Calculated properties

Li3SbTe4 [I-42m] was studied in r²SCAN+D3(BJ)-ATM (remark: without LO-TO splitting), where its top zone-centre optical mode equals 355 cm⁻¹. Li3PO4 [I-42m] was studied in DD-r²SCANH, where its theoretical band gap E_g equals 10.6 eV. In the lab, Li3PO4 (Pnma) shows an optical gap of 8.16 eV (single crystal, 293 K, optical absorption edge at K = 100 cm-1). InLi2Pt [P4/mmm] was studied in HSE (remark: doubtful: it includes the strain energy of another functional's geometry), where its heat of formation equals -0.6 eV per atom. Sr2SSe [P4/mmm] was studied in WC, where its theoretical band gap E_g equals 2.2 eV. Ca6Se3S2 [C2/m] was studied in HSE, where its heat of formation equals -2.0 eV per atom. Within PET-OMAD-S (machine-learned potential), Cd4SSe2Te [P-4m2] is found to have an elastic tensor component C44 of 21.29 GPa, a Poisson's ratio (Voigt–Reuss–Hill average) of 0.364, a longitudinal sound speed in the polycrystalline material of 3.556 km s⁻¹, a polycrystalline shear wave velocity of 1.646 km s⁻¹ and a Θ_D (elastic) of 180.4 K. Within rVV10, CuMgSr2 [P4mm] (on the lattice of Sr2MgAg) is found to have an electronic density of states near the Fermi level (within about 0.2 eV) of 0.562 states/eV per atom. Within HSE, Y2HfP3 [I4/mmm] is found to have a V/N of 21 Å³/atom. β-cristobalite SiO2 [I-42d] (+3% biaxial strain in the (110) plane) was studied in G0W0+BSE, where its lowest direct exciton binding energy equals 1.415 eV and its refractive index at 589 nm including excitonic effects equals 1.485. Experimentally, unstrained SiO2 (quartz, P3121) has a refractive index of 1.553 (at 589.3 nm, 293 K). Experimentally, unstrained SiO2 (α-quartz, P3121) has an exciton binding energy of 0.6 eV (single crystal, approximate, absorption edge minus first exciton peak). Cu5In [C2/m] (+1.5% biaxial strain in the (001) plane) was studied in r²SCAN, where its a-axis lattice constant equals 4.625 Å, its b equals 8.148 Å, its lattice parameter c equals 4.471 Å, its mass per unit volume equals 9.007 g cm⁻³, its average nearest-neighbor distance equals 2.577 Å and its shortest Cu nearest-neighbour distance equals 2.555 Å. Ag2Ti [P6/mmm] was studied in GGA-PBEsol, where its Θ_D (elastic) equals 290.3 K. CuNaSe [P-6m2] was studied in GGA-PBEsol, where its wavenumber of the lowest-lying optical phonon at the Brillouin zone centre (negative if imaginary) equals 101.5 cm⁻¹. NiAs-type PdTe (+1.2% uniaxial strain along [1-100]) was studied in HSE, where its V/N equals 21 Å³/atom. In experiments on unstrained PdTe (P63/mmc), the volume is 21.17 Å³/atom (diffraction). Nb2FeCa3O9 [P-3m1] was studied in vdW-DF (remark: doubtful: it includes the strain energy of another functional's geometry), where its heat of formation equals -2.9 eV per atom. Within r²SCAN, NbNi2Al [P4/mmm] (on the lattice of NbPd2Al) is found to have an electrical resistivity at 300 K of 26 uOhm cm. InGa5P3Sb3 [P3m1] (at 3 GPa) was studied in r²SCAN (remark: without LO-TO splitting), where its top zone-centre optical mode equals 374 cm⁻¹. Within HSE, Zr2N [I4_1/amd] (remark: doubtful: it includes the strain energy of another functional's geometry) is found to have a ΔE relative to P42/mnm of 0.98 meV atom⁻¹. PdTiZr [P4/nmm] (+0.8% biaxial strain in the (001) plane) was studied in optPBE-vdW, where its electronic density of states near the Fermi level (within about 0.2 eV) equals 0.847 states/eV per atom, its E_strain equals 0.240 meV atom⁻¹ and its average in-plane stress (tensile positive) equals 0.784 GPa. ZnRbP [P4/nmm] was studied in PET-OMat-S (machine-learned potential), where its wavenumber of the lowest-lying optical phonon at the Brillouin zone centre (negative if imaginary) equals 73.24 cm⁻¹, its mean κ_lat (T = 300 K) equals 2.298 W/(m·K), its lattice thermal conductivity perpendicular to the c axis at 300 K equals 2.979 W/(m·K), its κ_ph ∥ c at 300 K equals 0.935 W/(m·K) and its mean phonon thermal conductivity κ_ph at 300 K, excluding phonon-isotope scattering equals 2.316 W/(m·K). Al2Ga2N2AsSb [Pmm2] was studied in WC (remark: doubtful: it includes the strain energy of another functional's geometry), where its heat of formation equals -0.3 eV per atom. Rb4PbP2 [R-3m] was studied in GGA-PBEsol, where its elastic tensor component C33 equals 19.43 GPa, its elastic tensor component C44 equals 5.87 GPa, its Poisson's ratio (Voigt–Reuss–Hill average) equals 0.289, its longitudinal sound speed in the polycrystalline material equals 2.448 km s⁻¹, its polycrystalline shear wave velocity equals 1.333 km s⁻¹ and its Θ_D (elastic) equals 127.4 K. NbVN2 [Pmm2] was studied in TM, where its V/N equals 10 Å³/atom. Within PBEsol+SOC, AuMoV2 [P4/nmm] is found to have an electronic density of states near the Fermi level (within about 0.2 eV) of 0.798 states/eV per atom. V4Mo [P-1] was studied in r²SCAN+SOC, where its theoretical band gap E_g equals 0.0 eV.